First-principles data

[DFT (r2SCAN)] cubic TiC: atomic volume = 10.2 Å³ per atom; vs experiment: volume = 10.13 Å³/atom (diffraction)
[GFN1-xTB (tight binding)] Al3PAs2 (P3m1, trigonal): atomic volume = 21.5 Å³ per atom
[DFT (r2SCAN)] CoNiSi4 (R-3m, rhombohedral), under biaxial strain of +1% in the (0001) plane: atomic volume = 12.8 Å³ per atom
[Stillinger-Weber (force field)] CdTe, uniaxial strain ∥ [001]: +1.2%: atomic volume = 34.6 Å³ per atom; vs experiment: unstrained CdTe (F-43m): volume = 34.01 Å³/atom (diffraction)